{"formula": "tetragonal La2PtSe", "sg": "#123", "xc": "LDA", "density of states N(E) averaged over approximately E_F ± 0.2 eV [states/eV per atom]": 1.097, "Fermi-surface average of v_F [10⁵ m/s]": 3.645}
{"formula": "cubic Cs2LiIrCl6", "sg": "#225", "xc": "PBEsol", "B_0 [GPa]": 25}
{"formula": "monoclinic CaHfGeO5", "sg": "#15", "case": "+3% biaxial strain in (001), no Poisson relaxation", "xc": "HSE06", "calculated energy gap [eV]": 5.4}
{"formula": "Y2ZrP3", "sg": "I4/mmm", "case": "+0.5% biaxial strain in the (001) plane", "xc": "PBEsol", "average volume per atom [Å3/atom]": 21}
{"formula": "Ruddlesden-Popper Sr2TiO4", "sg": "#139", "xc": "PET-OMat-S (machine-learned potential)", "lattice thermal conductivity at 300 K, averaged over x, y and z [W m⁻¹ K⁻¹]": 4.353, "phonon thermal conductivity perpendicular to the c-axis at 300 K [W m⁻¹ K⁻¹]": 5.115, "c-axis κ_lat at 300 K [W m⁻¹ K⁻¹]": 2.830, "orientation-averaged phonon thermal conductivity at 300 K for isotopically pure material [W m⁻¹ K⁻¹]": 4.363, "experiment": "Sr2TiO4 (I4/mmm): thermal conductivity 2.9 W/(m K) (film, 200 nm, along c, 295 K, time-domain thermoreflectance)"}
{"formula": "Heusler MnCo2Sn", "case": "[110]–[001] shear strain: +3.38%", "xc": "HSE12s", "density of states N(E) averaged over approximately E_F ± 0.2 eV [states/eV per atom]": 0.264, "spin polarization near the Fermi level [%]": -38.12, "largest local magnetic moment (spin contribution) [μB]": 4.376, "experiment": "unstrained MnCo2Sn (L2_1, Fm-3m): ordered moment 4 μB (for Mn)"}
{"formula": "monoclinic BaSiP2O8", "sg": "#12", "case": "uniaxial strain ∥ [010]: -2%", "xc": "PBEsol", "lowest zone-center optical phonon frequency (negative if imaginary) [cm^-1]": 79.87, "average high-frequency dielectric constant": 2.897, "n_∞ (orientational average)": 1.702}
{"formula": "Pt2Ni2CuRu3", "sg": "Fmmm", "case": "-2% biaxial strain in the (001) plane", "xc": "PET-MAD-S 1.6 (machine-learned potential)", "strain energy E_s [meV per atom]": 11.45, "⟨σ_∥⟩ (tension positive) [GPa]": -7.454}
{"formula": "Al3P2As", "sg": "Cm", "xc": "optPBE-vdW", "hole effective mass (harmonic mean over directions) [m_0]": 0.352}
{"formula": "cubic ZrCoNiZn", "sg": "#216", "case": "uniaxial strain ∥ [111]: +1%", "xc": "HSE06", "calculated energy gap [eV]": 0.0}
{"formula": "rhombohedral Pb2Ge2STe3", "sg": "#160", "case": "ε_biax = +1.2% in the (0001) plane", "xc": "PET-OMat-S (machine-learned potential)", "remark": "without LO-TO splitting", "highest phonon wavenumber at q = 0 (without LO–TO splitting) [cm^-1]": 195}
{"formula": "rhombohedral InGa5BAs7", "sg": "#160", "case": "uniaxial strain ∥ [0001]: -1.5%", "xc": "PBEsol", "remark": "without LO-TO splitting", "highest phonon wavenumber at q = 0 (without LO–TO splitting) [cm^-1]": 632}
{"formula": "V2ZrS5Te", "sg": "P3m1", "case": "on the lattice of V2MoS5Te", "xc": "LDA", "net magnetic moment μ [μ_B/atom]": 0.1}
{"formula": "tetragonal MgZnGe2P4", "sg": "#82", "xc": "PET-OMat-S (machine-learned potential)", "formation energy from the elements [eV/atom]": -0.3}
{"formula": "SrZrP2O8", "sg": "C2/m", "xc": "PBEsol", "Voigt–Reuss–Hill shear modulus [GPa]": 39.77, "polycrystalline Young's modulus (Hill) [GPa]": 98.68, "Poisson's ratio (Voigt–Reuss–Hill average)": 0.241, "longitudinal sound velocity v_l (polycrystalline) [km/s]": 5.640, "shear sound speed (polycrystalline) [km/s]": 3.296}
{"formula": "cubic ScAgGa2", "sg": "#225", "xc": "HSE06", "remark": "doubtful: it includes the strain energy of another functional's geometry", "formation energy from the elements [eV/atom]": -0.3}
{"formula": "MnIr3", "sg": "Pm-3m", "xc": "HSE06", "remark": "doubtful", "average volume per atom [Å3/atom]": 14}
{"formula": "tetragonal NbMoCu6", "sg": "#123", "xc": "PBEsol", "density of states N(E) averaged over approximately E_F ± 0.2 eV [states/eV per atom]": 0.424, "Voigt–Reuss–Hill shear modulus [GPa]": 58.44, "polycrystalline Young's modulus (Hill) [GPa]": 159.2, "C11 [GPa]": 316.5, "C12 [GPa]": 81.32, "C13 [GPa]": 180.5}
{"formula": "rhombohedral RaCaSe2", "sg": "#166", "xc": "HISS", "average volume per atom [Å3/atom]": 32}
{"formula": "monoclinic Hg3Zn2STe4", "sg": "#8", "xc": "r2SCAN", "formation energy from the elements [eV/atom]": -0.4}
{"formula": "tetragonal ordered Mg0.5Cd0.5Te", "sg": "#123", "xc": "HSE06", "calculated energy gap [eV]": 0.0}
{"formula": "CoIn2", "sg": "P4/mmm", "xc": "r2SCAN", "formation energy from the elements [eV/atom]": 0.0}
{"formula": "tetragonal Ir2CuAl", "sg": "#99", "xc": "LDA", "average volume per atom [Å3/atom]": 13}
{"formula": "HfZrSe2Te2", "sg": "P-3m1", "xc": "HSE06+D3(BJ)", "density of states N(E) averaged over approximately E_F ± 0.2 eV [states/eV per atom]": 0.176, "Voigt–Reuss–Hill shear modulus [GPa]": 29.82, "polycrystalline Young's modulus (Hill) [GPa]": 71.09, "C11 [GPa]": 99.46, "C12 [GPa]": 16.57, "C13 [GPa]": 14.36}
{"formula": "rhombohedral FrKI2", "sg": "#166", "case": "ε_biax = +3% in the (0001) plane", "xc": "r2SCAN", "lowest zone-center optical phonon frequency (negative if imaginary) [cm^-1]": 45.17, "average high-frequency dielectric constant": 2.702, "n_∞ (orientational average)": 1.644, "birefringence Δn (n_e − n_o)": 0.005}
{"formula": "tetragonal TiCoSi", "sg": "#129", "case": "at 10 GPa", "xc": "PBEsol", "density of states N(E) averaged over approximately E_F ± 0.2 eV [states/eV per atom]": 0.806}
{"formula": "Ca6SnSe2S6", "sg": "Fm-3m", "xc": "HSE06", "lowest zone-center optical phonon frequency (negative if imaginary) [cm^-1]": 91.36}
{"formula": "BaHfBi2O8", "sg": "C2/m", "xc": "r2SCAN", "average volume per atom [Å3/atom]": 16}
{"formula": "trigonal W2SnMoS8", "sg": "#156", "xc": "GFN1-xTB (tight binding)", "remark": "doubtful: it relaxed to a cell whose proportions differ from the given one's by over 8%", "average volume per atom [Å3/atom]": 17}
{"formula": "pyrite-type SiO2", "sg": "#205", "case": "at 6 GPa", "xc": "HSE06", "average volume per atom [Å3/atom]": 7, "experiment": "SiO2 (P3221) at ambient pressure: volume 12.56 Å³/atom (298 K, diffraction)"}
{"formula": "tetragonal ScIn2Al", "sg": "#123", "xc": "HSE12s", "lowest zone-center optical phonon frequency (negative if imaginary) [cm^-1]": 91.21}
{"formula": "orthorhombic Nb3AsP2", "sg": "#43", "xc": "PBEsol", "formation energy from the elements [eV/atom]": -1.0}